When ZrBi intermetallic (Cmcm) is calculated with r2SCAN meta-GGA, the mean atomic volume is 25.4 Å³/atom. Experimentally, it has a volume of 24.80 Å³/atom (293 K, diffraction).

We ran r2SCAN meta-GGA on the strontium palladium arsenide SrPd3As2 (C2/m) and found that its mean atomic volume is 18.8 Å³/atom.

We ran r2SCAN meta-GGA on Ta2Rh4Zn3 intermetallic (C2/m) and found that its mean atomic volume is 14.5 Å³/atom.

We ran r2SCAN meta-GGA on Au2AsP2 (C2/m) and found that its mean atomic volume is 20.1 Å³/atom.

We ran r2SCAN meta-GGA on NbMoRhPt intermetallic (Pmmm) and found that its mean atomic volume is 15.3 Å³/atom.

When the strontium silicide Sr3Si5 (P-62m) is calculated with r2SCAN meta-GGA, the mean atomic volume is 25.4 Å³/atom.

We ran r2SCAN meta-GGA on CaSc4Ir5 intermetallic (P4/mmm) and found that its mean atomic volume is 17.1 Å³/atom.

We ran r2SCAN meta-GGA on Y2Ni3AgSi4 (P-4m2) and found that its mean atomic volume is 15.5 Å³/atom.

We ran r2SCAN meta-GGA on Tl2WO4 (thallium tungstate) (P-3m1) and found that its mean atomic volume is 20.0 Å³/atom.

When BaOsO4Br (C2/m) is calculated with r2SCAN+rVV10, the mean atomic volume is 22.3 Å³/atom.

We ran r2SCAN+rVV10 on Y4PTe3 (Cmmm) and found that its mean atomic volume is 27.5 Å³/atom.

We ran r2SCAN+U on Ca4MgNi3Si8O24 (C2) and found that its mean atomic volume is 10.9 Å³/atom.

We ran r2SCAN+rVV10 on CuH3IO6·H2O (P2_12_12_1) and found that its mean atomic volume is 9.1 Å³/atom.

We ran r2SCAN+rVV10 on C4HN5 (P2_1/c) and found that its mean atomic volume is 12.1 Å³/atom. Experiment gives C4HN5 (P21/c) a volume of 12.72 Å³/atom (200 K, diffraction).

We ran r2SCAN meta-GGA on the lanthanum rhodium germanide La2RhGe3 (Fmmm) and found that its mean atomic volume is 22.9 Å³/atom.

We ran r2SCAN+rVV10 on CsScGeS4 (P2_1/m) and found that its mean atomic volume is 25.8 Å³/atom.